Compound	Symmetry	Case	experiment	Method	Remark	Average volume per atom [Å3/atom]
CuSnO2	#99	-	-	DFT-LDA	doubtful: it relaxed to a cell whose proportions differ from the given one's by over 8%	13.6
ordered Nb0.5Ta0.5VSi2	#47	-	-	GGA-PBEsol	-	14.1
NiAl5	#12	-	-	GGA-PBE	-	15.0
LiScS2	#156	+1% biaxial strain in the (0001) plane	-	SevenNet-0+D3(BJ) (machine-learned potential)	-	20.4
ordered Mg0.5Zn0.5Se	#166	-	-	vdW-DF-cx	-	20.0
Ti2HfCN2	#139	-1.5% uniaxial strain along [001]	-	r2SCAN meta-GGA	-	10.5
Ga6AlSb7	#160	-	-	GGA-PBE	-	30.1
TiSiN	#119	-	-	GGA-PBE	-	11.4
ZrGeO4	I-4m2	at 6 GPa	ZrGeO4 (I41/a) at ambient pressure: volume 10.41 Å³/atom (diffraction)	SevenNet-0+D3(BJ) (machine-learned potential)	-	12.4
HfWC2	#166	-	-	GGA-PBE	-	11.3
ZrSSe	P3m1	-	-	r2SCAN+rVV10	-	24.3
MgCo6P4	P-6m2	-	volume 11.62 Å³/atom (diffraction)	PET-OMat-S (machine-learned potential)	-	11.4
SnO2	P42/nmc	-	SnO2 (P42/mnm): volume 11.91 Å³/atom (diffraction)	GGA-PBE	-	12.2
ordered Ge2.5Si0.5N4	#166	-	-	PET-OMAD-S+D3(BJ) (machine-learned potential)	-	9.5
alpha-ZnSO4	-	-	volume 11.48 Å³/atom (diffraction)	PET-MAD-S 1.6 (machine-learned potential)	-	11.4
alpha-Mn3O4	-	+2% biaxial strain in the (100) plane	unstrained Mn3O4 (I41/amd): volume 11.25 Å³/atom (295 K, diffraction)	GGA-PBEsol	not the ground state	11.4